Computed values

| compound | symmetry | case | functional | remark | result | measured |
|---|---|---|---|---|---|---|
| ordered PbHf0.5Ti0.5O3 | I4mm, no. 107 | under 7.5 GPa | rev-vdW-DF2 | doubtful | harmonic average of the effective mass of holes over crystal directions 0.436 m0 | - |
| AgSbSe2 | R-3m, no. 166 | with the lattice vectors of AgAsSe2 | LDA | - | DOS near E_F (about ±0.2 eV) 0.245 states/eV per atom; ⟨v_F⟩ 6.863 10⁵ m/s | - |
| ordered Ge1.5Si1.5N4 | Imm2, no. 44 | +2.25% shear, axes [001] and [010] | PET-OMAD-S (machine-learned potential) | - | elastic strain energy 3.757 meV per atom; shear stress σ_s 5.837 GPa | - |
| ordered Na0.5Li0.5NbO3 | R3, no. 146 | +1% uniaxial strain parallel to [0001] | PBEsol | - | lattice constant a 5.322 Å; lattice constant c 13.94 Å; density 4.543 g/cm^3; average distance from each atom to its closest neighbor 1.956 Å; shortest O–neighbor distance in the first coordination shell 1.882 Å; maximum first-shell bond length around oxygen 2.295 Å | - |
| Ta2O5 | Pmm2, no. 25 | +0.5% uniaxial strain parallel to [001] | PBEsol | - | atomic volume 12.4 A^3/atom | unstrained Ta2O5 (Pmmm): volume = 12.73 Å³/atom (diffraction) |
| ordered Hf0.25Zr0.25Ti0.5O2 | Pm, no. 6 | -2% uniaxial strain parallel to [001] | PBEsol | - | maximum first-shell bond length around zirconium 2.097 Å; average strain perpendicular to the loading direction 0.841 % | - |
| L12 TiCo3 | - | - | WC | - | magnetic moment per atom 0.26 μ_B/atom | - |
| wurtzite BeSe | - | - | HSE06@PBE | - | calculated energy gap 4.17 eV | BeSe (adamantine, F-43m): band gap = 4.3 eV (300 K) |
| AgCu2Al | R3m, no. 160 | - | PBEsol | - | ρ_0λ within the basal plane 9.923 10⁻¹⁶ Ω m²; ρλ along the c-axis 10.45 10⁻¹⁶ Ω m² | - |
| tetragonal HfO2 | - | (001)-plane biaxial strain: +1.5% | r2SCAN | - | effective mass of electrons 0.75 m0 | - |
| ordered Cd0.5Zn0.5O | Cm, no. 8 | (001)-plane biaxial strain: -3% | PBE | doubtful | elastic strain energy 10.29 meV per atom | - |
| FeCo2Ni | P4/mmm, no. 123 | - | PET-OMat-S (machine-learned potential) | - | atomic volume 11.0 A^3/atom | - |
| wurtzite LiF | - | (11-20)-plane biaxial strain: -2% | PBEsol | - | calculated minimum direct band gap 7.619 eV | unstrained LiF (Fm-3m): band gap = 13.7 eV (single crystal, direct) |
| ordered In0.25Sc0.5Al0.25N | P3m1, no. 156 | - | optB88-vdW | - | harmonic average of the effective mass of holes over crystal directions 0.811 m0 | - |
| NaSmCo6Sn4 | Imm2 | - | PBE | - | formation energy from the elements 0.03 eV atom⁻¹ | - |
| ordered AlP0.75Sb0.25 | R3m, no. 160 | +2% uniaxial strain parallel to [0001] | GFN1-xTB (tight binding) | - | elastic strain energy 3.201 meV per atom; applied uniaxial stress (σ > 0 for tension) 2.315 GPa | - |
| FeCo7 | P4/mmm, no. 123 | -1% uniaxial strain parallel to [100] | EAM (force field) | - | atomic volume 11.2 A^3/atom | - |
| BiCuSeO | P4/nmm, no. 129 | (110)-plane biaxial strain: -1% | PET-OMat-S (machine-learned potential) | - | atomic volume 17.5 A^3/atom | - |
| 3C-SiC | F-43m | - | PBE+D4 | - | calculated energy gap 1.41 eV | band gap = 2.2 eV (3C, 298 K) |
| MgB2I8 | P-3m1, no. 164 | - | PBEsol+D3 | - | atomic volume 37.3 A^3/atom | - |
| Na2TiMoO6 | R3 | +3% biaxial strain in the (0001) plane, other dimensions held | PBEsol | doubtful | harmonic average of the effective mass of holes over crystal directions 4.718 m0 | - |
| EuPtAlGa2 | Imm2, no. 44 | - | MACE-MPA-0 (machine-learned potential) | - | bulk modulus B 68 GPa | - |
| double perovskite Ba2ScNbO6 | Fm-3m, no. 225 | (001)-plane biaxial strain: +1.6% | LDA | - | atomic volume 13.7 A^3/atom | - |
| Ga3Al3As5P | P3m1 | - | PBEsol | - | formation energy from the elements -0.39 eV atom⁻¹ | - |